First-principles data

HSE06 predicts that SbAsTeSe2 [R3m, no. 160] has a computed bandgap energy of 0.5 eV.

LDA predicts that Li2AuSb [F-43m, no. 216] (compare: elements) has a V_LDA of 16.62 Å³/atom and an E_f (LDA) of -0.587 eV atom⁻¹. Experimentally, Li2AuSb (F-43m) has a volume of 16.71 Å³/atom (diffraction).